DFT results

VOF (vanadium(III) oxyfluoride) [P2$_1$/c, #14] / DFT (PBE) / modulus of rigidity 51 GPa / Young's modulus (Y) 138 GPa
Ni$_9$S$_6$Se$_2$ [I4/mmm, #139] / DFT (PBE) / heat of formation -0.4 eV/atom
LuO$_2$Rb [R$\bar{3}$m, #166] / HSE06 hybrid DFT / theoretical smallest direct gap 5.25 eV
B$_5$CuScTi$_2$ [P$\bar{3}$m1, #164] / r2SCAN meta-GGA / compression modulus 191 GPa
Rb$_3$S$_3$Tb [C2/m, #12] / r2SCAN meta-GGA (remark: 4f moments left out) / magnetization M 0.0 μB per atom
S$_3$TaTl [Cmc2$_1$, #36] / HSE06 hybrid DFT / theoretical bandgap energy 1.6 eV [lab value: S3TaTl (chain structure of edge-sharing double octahedra, Pnma): band gap = 0.78 eV (powder, optical measurement)]
Ag$_4$KO$_{10}$Y$_5$ [R$\bar{3}$m, #166] / r2SCAN meta-GGA / density ρ 5.45 g/cm^3 / E$_{coh}$ per atom 5.65 eV/atom
Al$_8$MgSc$_4$ [I4/m, #87] / r2SCAN meta-GGA / magnetization M 0.0 μB per atom
CsFeMo2O8 [C2/m] / a learned potential, harmonic, on a structure that the potential relaxed and DFT didn't / wavenumber of the lowest-lying q = 0 optical phonon computed with an ML potential (negative for an unstable mode) 48 cm-1 / highest zone-centre mode wavenumber from an ML force field neglecting LO/TO splitting 961 cm-1 / minimum phonon frequency over cell-doubling q-points with a machine-learned interatomic potential (negative values denote imaginary frequencies) -5 cm-1 / maximum phonon frequency (machine-learning potential) 979 cm-1
Cs5SbI2 [P4/mmm] / HSE06 hybrid DFT / theoretical bandgap energy 0.5 eV
AgMgN [Fddd, #70] / r2SCAN+rVV10 / theoretical smallest direct gap 0.21 eV
B$_2$NiRu$_2$ [P4/mbm, #127] / r2SCAN meta-GGA / density ρ 9.74 g/cm^3 / decomposition energy (negative if stable) 81 meV atom⁻¹ / E$_{coh}$ per atom 6.15 eV/atom / electronic density of states at the Fermi level N(E$_F$) 0.61 per eV per atom
AgCuF$_6$ [R$\bar{3}$, #148] / r2SCAN meta-GGA / theoretical smallest direct gap 1.34 eV
Ba$_3$S$_5$Sn [I4/mcm, #140] / HSEsol / theoretical bandgap energy 2.7 eV
OTl [R$\bar{3}$m, #166] / r2SCAN meta-GGA / heat of formation -0.7 eV/atom
Na$_2$O$_3$Pd [C2/m, #12] / r2SCAN+rVV10 / density ρ 5.10 g/cm^3 / decomposition energy (negative if stable) -189 meV atom⁻¹ / E$_{coh}$ per atom 3.83 eV/atom [lab value: Na2O3Pd (hexagonal, α-NaFeO2 type, R-3m): density = 4.92 g/cm³ (X-ray density, X-ray diffraction)]